crystal  space group  measured  theory  calculated bandgap [eV]
LaVO<sub>4</sub>  I4<sub>1</sub>/a, no. 88  LaVO4 (monoclinic monazite, P21/c): band gap 3.4 eV (powder, 300 K, diffuse reflectance)  G0W0 with spin-orbit coupling  5.12